Calculations on a neutral O vacancy (next to 3 Mg and 3 Zn) in Mg3ZnO4 in R-3m (32-atom cell) with HSE06+D3(BJ) yield a computed largest Eg near the Fermi energy of 2.976 eV and a computed HOMO-LUMO gap of 2.976 eV.

With HSE06@PBE, we obtain for a Rb-on-K substitution (site 2 of 2) in potassium orthomolybdate in #2 (1 of 8 replaced) a computed largest Eg near the Fermi energy of 6.144 eV and a computed HOMO-LUMO gap of 6.144 eV.

With DFT-PBE, we obtain for a neutral Ga vacancy (V(Ga)) (site 1 of 2) in ordered Ga0.5Al0.5N in P3m1, no. 156 (32-atom cell) (remark: doubtful: the moment doesn't fit the electron count, so bands are partly filled on this k-mesh) a computed largest Eg near the Fermi energy of 1.405 eV and a computed HOMO-LUMO gap of 0.000 eV.

Calculations on wurtzite AlAs with MS2 yield a computed largest Eg near the Fermi energy of 2.103 eV and a computed HOMO-LUMO gap of 2.103 eV. Experimentally, AlAs (phase not stated) has a band gap of 2.24 eV (4 K).

Calculations on Mn substituting for Zn in Zn2SSe in P-4m2 (12.5% Mn) with DFT-PBEsol yield a computed largest Eg near the Fermi energy of 0.966 eV and a computed HOMO-LUMO gap of 0.966 eV.

Calculations on a neutral W-on-Se antisite (next to 3 Mo) in WMoSe2Te2 in P3m1 (24-atom cell) with rev-vdW-DF2 yield a computed largest Eg near the Fermi energy of 0.307 eV and a computed HOMO-LUMO gap of 0.000 eV.

Calculations on a neutral Sn-on-Ge antisite in SnGeO4 in I-4m2 (30-atom cell) with PBE0@PBE yield a computed largest Eg near the Fermi energy of 3.627 eV and a computed HOMO-LUMO gap of 3.627 eV.

With DFT-r2SCAN, we obtain for β-K2CO3 a computed largest Eg near the Fermi energy of 4.612 eV and a computed HOMO-LUMO gap of 4.612 eV.

Calculations on ordered Mg0.5Zn0.5O in P3m1, no. 156 with HSE06+D3(BJ)-ATM yield a computed largest Eg near the Fermi energy of 4.135 eV and a computed HOMO-LUMO gap of 4.135 eV. Measurements on Mg0.5Zn0.5O (alloy, P63mc) find a band gap of 4.5 eV (film).

With DFT-PBEsol, we obtain for Mg2SnSiN4 in I-4, no. 82 a computed largest Eg near the Fermi energy of 2.256 eV and a computed HOMO-LUMO gap of 2.256 eV.

Calculations on Ge substituting for B (site 1 of 2) in LaB2O4Cl in P-1 (1 in 8) with DFT-r2SCAN yield a computed largest Eg near the Fermi energy of 1.772 eV and a computed HOMO-LUMO gap of 1.225 eV.

With PBE+D3(BJ), we obtain for a neutral Ti vacancy (V(Ti)) in α-TiNBr (24-atom cell) a computed largest Eg near the Fermi energy of 1.172 eV and a computed HOMO-LUMO gap of 0.000 eV.

Calculations on InGaN2 in P3m1 with PBE+D3 yield a computed largest Eg near the Fermi energy of 0.215 eV and a computed HOMO-LUMO gap of 0.215 eV. In the lab, In0.5Ga0.5N (alloy, wurtzite, P63mc) shows a band gap of 1.75 eV (film, 295 K, optical absorption).

With HSE06@PBE, we obtain for monoclinic HfO2 a computed largest Eg near the Fermi energy of 5.876 eV and a computed HOMO-LUMO gap of 5.876 eV. Measurements on HfO2 (P21/c) find a band gap of 6.0 eV (monoclinic, approximate).

With HSE06@PBE, we obtain for a neutral O vacancy (V(O)) (next to 3 Al) in MgInAlO4 in R3m, no. 160 (28-atom cell) a computed largest Eg near the Fermi energy of 2.067 eV and a computed HOMO-LUMO gap of 1.787 eV.

With HSEsol, we obtain for Sb substituting for Te (site 2 of 2) in a sheet of Ge4Te3Se (16.7% Sb) a computed largest Eg near the Fermi energy of 0.750 eV and a computed HOMO-LUMO gap of 0.000 eV.

Calculations on a neutral Al antisite on the P site (Al(P)) in ordered AlP0.5As0.5 in P-4m2, no. 115 (32-atom cell) with PW91 yield a computed largest Eg near the Fermi energy of 0.251 eV and a computed HOMO-LUMO gap of 0.000 eV.

With DFT-HSE06, we obtain for WMoTe4 in P-6m2 a computed largest Eg near the Fermi energy of 1.183 eV and a computed HOMO-LUMO gap of 1.183 eV.

With DFT-PBEsol, we obtain for a Cu-for-Mn substitution (Cu(Mn)) in Rb2MnF4 in Fmmm, no. 69 (1 in 4) a computed largest Eg near the Fermi energy of 1.852 eV and a computed HOMO-LUMO gap of 0.000 eV.

With B3LYP, we obtain for a neutral Al antisite on the In site (Al(In)) (site 3 of 3) in ScIn3Al2N6 in P3m1, no. 156 (36-atom cell) a computed largest Eg near the Fermi energy of 2.442 eV and a computed HOMO-LUMO gap of 2.442 eV.

With DFT-HSE06, we obtain for a N-for-O substitution (N(O)) (site 2 of 2) in MgSeO in R3, no. 146 (1 in 8) a computed largest Eg near the Fermi energy of 1.567 eV, a computed HOMO-LUMO gap of 0.000 eV, a net μ_spin per cell of 1 μB and a largest local magnetic moment (spin contribution) of 0.246 μB.

With GFN1-xTB (tight binding), we obtain for a neutral Pb antisite on the Ge site (Pb(Ge)) (next to 4 Si) in PbSi4Ge5 in I-4, no. 82 (30-atom cell) a computed largest Eg near the Fermi energy of 0.370 eV and a computed HOMO-LUMO gap of 0.370 eV.

Calculations on GaP in P3m1, no. 156 with DFT-HSE06 yield a computed largest Eg near the Fermi energy of 2.191 eV and a computed HOMO-LUMO gap of 2.191 eV. In the lab, GaP (phase not stated) shows a band gap of 2.34 eV (1.6 K, donor-acceptor pair luminescence).

Calculations on CdZnSSe in R3m, no. 160 with PBEsol+U yield a computed largest Eg near the Fermi energy of 1.234 eV and a computed HOMO-LUMO gap of 1.234 eV. In experiments on Cd0.5Zn0.5S0.5Se0.5 (wurtzite, P63mc), the band gap is 2.43 eV (film, 300 K, optical transmission).